Computed values

r2SCAN meta-GGA gives Sr4CaB3PN5 (space group P4/mmm) (close pair) an electronic DOS in a window of about ±0.4 eV centered on the Fermi energy of 0.272 states/eV per atom.
r2SCAN meta-GGA predicts that Pd substituting for Bi (Pd$_{\mathrm{Bi}}$) (5-fold site) in HP-bismuth(III) oxide (with 6.25% palladium) has a total magnetization of the cell of 1 Bohr magnetons and a largest local magnetic moment (spin contribution) of 0.503 Bohr magnetons.
PBEsol+D3(BJ) gives Se substituting for S (Se$_{\mathrm{S}}$) (site 1 of 3) in copper thiophosphate (space group Pmn2$_{1}$) (1 of 16 replaced) (remark: doubtful: it includes the strain energy of another functional's geometry) a ΔE$_{sub}$ of 0.90 eV.
HSE06 hybrid DFT gives Cd$_{3}$ZnMg$_{4}$S$_{8}$ (space group P1) an electron effective mass of 0.23 m_e.
r2SCAN meta-GGA gives Rh$_{2}$OsFeLa$_{4}$Si$_{8}$ (space group Cm) an enthalpy of formation of -0.84 eV atom⁻¹.
MS1 predicts that the B2 uranium arsenide (110) surface (14.6 Å thick layer) has a magnetization M of 1.43 Bohr magnetons per atom.
HSE06 hybrid DFT gives the CdPb$_{3}$S$_{4}$ (100) surface (space group Imm2) (6.1 Å thick layer) an ionization potential of 5.19 eV.
HSE06 hybrid DFT predicts that the Pt$_{3}$HfMg$_{2}$ (10$\bar{1}$0) surface (space group P$\bar{3}$m1) (3.9 Å thick layer) (remark: doubtful: it includes the strain energy of another functional's geometry) has a surface energy per unit area of 1.57 J m⁻².
HSE06 hybrid DFT gives trigonal Nb4RuRhAl6 (space group P-3m1) a v$_{t}$ (polycrystal) of 3.925 km/s and a Debye temperature from elastic wave velocities of 523.3 K.
PET-OMat-S (machine-learned potential) gives the (100) surface of TbIr2Ge2 (space group P4/nmm) (8.3 Å film) a surface energy per unit area of 1.30 J m⁻².
r2SCAN+rVV10 predicts that a freestanding sheet of Al$_{2}$GaTe$_{3}$ (space group C2/m) (2-layer) has an electron affinity of 3.32 eV.
r2SCAN meta-GGA gives the CaRbSb (100) surface (space group P4/nmm) (10.7 Å thick layer) a surface energy per unit area of 0.45 J m⁻².
DFT-LDA predicts that the Ag$_{3}$BrI$_{2}$ (010) surface (space group Imm2) (6.7 Å thick layer) (remark: doubtful: it includes the strain energy of another functional's geometry) has a surface energy per unit area of 0.17 J m⁻².
r2SCAN meta-GGA gives a neutral O vacancy (5-fold site) in Cd2SnO4 (space group Pbam) (28-atom cell, from the pure elements) an E$_{f}$ of 3.89 eV.
DFT (PBEsol) gives the SnInI$_{3}$ (110) surface (space group C2/m) (12.9 Å thick layer) an ionization potential of 5.32 eV.
GAM gives NiPtTi$_{2}$Si$_{2}$ (space group R3m) a calculated largest energy gap near the Fermi level of 0.737 eV and a calculated E$_{gap}$ (HOMO-LUMO) of 0.737 eV.
r2SCAN meta-GGA predicts that a neutral Pt-site vacancy (V$_{\mathrm{Pt}}$) (site 3 of 4) in Al$_{7}$CuPt$_{4}$ (space group R3m) (simulation box of 48 atoms) has a mean radial displacement of the defect's first coordination shell (positive outward) of -0.052 Å and a largest host-atom relaxation distance of 0.382 Å.
r2SCAN meta-GGA predicts that a neutral Ni-site vacancy (V$_{\mathrm{Ni}}$) (site 1 of 3) in Ni$_{8}$PdPt$_{6}$ (space group C2/m) (simulation box of 30 atoms) has an electronic DOS in a window of about ±0.4 eV centered on the Fermi energy of 1.031 states/eV per atom, a DOS spin polarization near E$_{F}$ of -59.18 %, a total magnetization of the cell of 17.66 Bohr magnetons and a largest local magnetic moment (spin contribution) of 0.937 Bohr magnetons.
HSE06 hybrid DFT predicts that a neutral As vacancy (site 6 of 6) in In3Ga4PAs6 (space group R3m) (42-atom cell) (remark: doubtful) has a total magnetization of the cell of 0.500 Bohr magnetons and a largest local magnetic moment (spin contribution) of 0.087 Bohr magnetons.
HSE06 hybrid DFT predicts that the titanium diselenide (001) surface (space group Fd$\bar{3}$m) (5.0 Å thick layer) has an electron affinity of 4.80 eV.
r2SCAN+rVV10 gives the IrV$_{5}$ (100) surface (space group Cmmm) (8.5 Å thick layer) a surface energy per unit area of 3.24 J m⁻².
DFT-LDA gives the AgMgCl$_{3}$ (11$\bar{2}$0) surface (space group R$\bar{3}$) (13.0 Å thick layer) (remark: doubtful: it includes the strain energy of another functional's geometry) a surface energy per unit area of 0.34 J m⁻².
HSE06 hybrid DFT gives ordered PbSe$_{0.4}$Te$_{0.6}$ (space group I4/mmm) (remark: doubtful: it includes the strain energy of another functional's geometry) an enthalpy of formation of -0.50 eV atom⁻¹.
r2SCAN+rVV10 predicts that Ag substituting for Pt (Ag$_{\mathrm{Pt}}$) in delafossite CoPtO$_{2}$ (with 25% silver) has an electronic DOS in a window of about ±0.4 eV centered on the Fermi energy of 0.186 states/eV per atom.
PET-MAD-S 1.6 (machine-learned potential) gives Cd$_{6}$Sr$_{2}$BaN$_{6}$ (space group P$\bar{3}$1m) a bulk modulus B$_{0}$ of 93 GPa.
HSE06 hybrid DFT predicts that GdPd2O4 (space group I41/a) has a largest local magnetic moment (spin contribution) of 6.942 Bohr magnetons.
In the lab, MnO2 (rutile, P42/mnm) shows an ordered moment of 2.34 μB (for Mn, neutron scattering). BEEF-vdW gives manganese dioxide (space group Pnnm) an electronic DOS in a window of about ±0.4 eV centered on the Fermi energy of 0.207 states/eV per atom and a largest local magnetic moment (spin contribution) of 2.510 Bohr magnetons.
r2SCAN meta-GGA predicts that a neutral Zn-site vacancy (V$_{\mathrm{Zn}}$) (site 3 of 3) in InZn$_{3}$ScO$_{6}$ (space group R3m) (simulation box of 33 atoms) (remark: doubtful: the cell, or its vacuum, may be too small for this result) has a mean radial displacement of the defect's first coordination shell (positive outward) of 1.180 Å and a largest host-atom relaxation distance of 1.503 Å.
DFT (PBEsol) gives Y$_{2}$S$_{2}$Se (space group Immm) an electron effective mass of 0.42 m_e.
HSE06 hybrid DFT gives the CrInCs$_{2}$I$_{6}$ (110) surface (space group Fm$\bar{3}$m) (12.5 Å thick layer) (remark: not the ground state) a magnetization M of 0.30 Bohr magnetons per atom.
HSE03+SOC gives the HgLi$_{2}$HF$_{6}$ (100) surface (space group C2/m) (11.2 Å thick layer) an electron affinity of 8.05 eV.
r2SCAN meta-GGA predicts that ordered Ge$_{0.9375}$Si$_{0.0625}$ (space group Fmm2) has a lattice parameter a of 8.010 Å, a b of 8.011 Å and a lattice constant c of 22.56 Å.